Calculated properties

The (100) face of cadmium tin selenide Cd4SnSe5 [I4/mmm] (6.0 Å thick layer) was studied in DFT-PBEsol, where its work function equals 4.6 eV.

The (100) face of hafnium platinum silicide HfPt2Si2 [I4/mmm] (3.9 Å thick layer) was studied in TASK, where its average DOS within approximately ±0.2 eV of the Fermi level equals 0.294 states/eV per atom.

Within DD-RSH-CAM, the cesium magnesium iodide Cs2MgI4 [I4/mmm] is found to have a calculated widest gap in the density of states around E_F of 4.790 eV and a calculated energy of the lowest unoccupied state relative to the highest occupied state of 4.790 eV.

Sn substituting for Al in Rh3Ga2Al2 [R-3m] (1 in 8) was studied in DFT-r2SCAN, where its average DOS within approximately ±0.4 eV of the Fermi level equals 0.385 states/eV per atom.

Within DFT-PBEsol, the (10-10) face of niobium carbide Nb2C [P-3m1] (5.4 Å thick layer) is found to have a γ_surf of 3.3 J/m^2.

A neutral Ag vacancy in AuAg2In [I4/mmm] (36-atom cell) was studied in DFT-r2SCAN, where its average DOS within approximately ±0.4 eV of the Fermi level equals 0.291 states/eV per atom.

Substitutional Sb on the Mn site in L10 AlMn (sublattice concentration 1/16) was studied in r2SCAN+rVV10, where its average DOS within approximately ±0.4 eV of the Fermi level equals 0.510 states/eV per atom, its spin polarisation near the Fermi level equals -29.81 %, its total spin magnetic moment of the cell equals 41.06 μ_B and its largest atomic spin magnetic moment equals 3.189 μ_B.

the cesium lead antimonide CsPbSb [Cmc21] was studied in DFT-r2SCAN, where its average volume per atom equals 44 Å3/atom.

Within r2SCAN+rVV10, the (001) face of magnesium manganese fluoride MgMnF4 [C2/c] (5.5 Å thick layer) is found to have a largest atomic spin magnetic moment of 4.403 μ_B.

A neutral native Rb interstitial in Rb2GeF6 [P63mc] (pure-element reservoirs, 36-atom supercell) was studied in SevenNet-l3i5+D3(BJ) (machine-learned potential), where its E_form equals -1.1 eV.

Within DFT-HSE06, intermetallic TaCuZn2 [P4mm] is found to have an average DOS within approximately ±0.4 eV of the Fermi level of 0.318 states/eV per atom.

Within DFT (LDA), substitutional Sn on the Ta site (site 1 of 2) in zirconium tantalum molybdenum carbide Zr2Ta2MoC5 [Cm] (sublattice concentration 1/6) (remark: doubtful: it includes the strain energy of another functional's geometry) is found to have a substitution energy E_sub of 5.9 eV.

the hafnium gallium nitride Hf3GaN2 [P63/mmc] was studied in DFT-HSE06, where its elastic stiffness c33 equals 321.6 GPa, its elastic stiffness c44 equals 144.0 GPa and its VRH Poisson's ratio equals 0.217.

the (11-20) intermetallic MnCo3 surface [P-6m2] (4.9 Å thick layer) was studied in DFT-r2SCAN, where its γ_surf equals 1.9 J/m^2.

Within DFT-PBEsol, a neutral Al vacancy in intermetallic ScRhGaAl4 [P4/mmm] (calculated in a cell of 28 atoms) is found to have an average DOS within approximately ±0.4 eV of the Fermi level of 0.360 states/eV per atom.

layered perovskite VSr2O4 was studied in SevenNet-l3i5 (machine-learned potential), where its average volume per atom equals 14 Å3/atom. Experimentally, it has a volume of 13.22 Å³/atom (diffraction).

Within DFT-r2SCAN, the (110) intermetallic LiScAuAl surface [F-43m] (6.8 Å thick layer) is found to have a work function of 3.2 eV.

The (0001) surface of Cr3N2 [R-3c] (7.1 Å film) was studied in DFT-HSE06, where its average DOS within approximately ±0.2 eV of the Fermi level equals 0.501 states/eV per atom.

A 2D sheet of AlNaP2Se6 [C2] (3L) was studied in HSE12, where its E_vac − E_CBM equals 3.6 eV.

The (100) face of uranium nickel arsenide UNi2As2 [P4/nmm] (8.3 Å thick layer) was studied in DFT (LDA), where its work function equals 4.4 eV.

Within HLE17, the (100) surface of Y3PSb2 [I4/mmm] (6.3 Å film) is found to have an average DOS within approximately ±0.2 eV of the Fermi level of 0.437 states/eV per atom.

Within rev-vdW-DF2, a neutral native S interstitial in WTa3S7Se [Cm] (calculated in a cell of 36 atoms) is found to have an average DOS within approximately ±0.4 eV of the Fermi level of 0.494 states/eV per atom.

Within DFT-r2SCAN, the (001) face of lanthanum iridium oxide LaIrO4 [P21/c] (3.7 Å thick layer) is found to have a γ_surf of 0.9 J/m^2.

A neutral H interstitial in VNi14Ga [P4/mmm] (32-atom cell, from the pure elements) was studied in r2SCAN+rVV10 (remark: doubtful: it includes the strain energy of another functional's geometry), where its E_form equals 0.0 eV.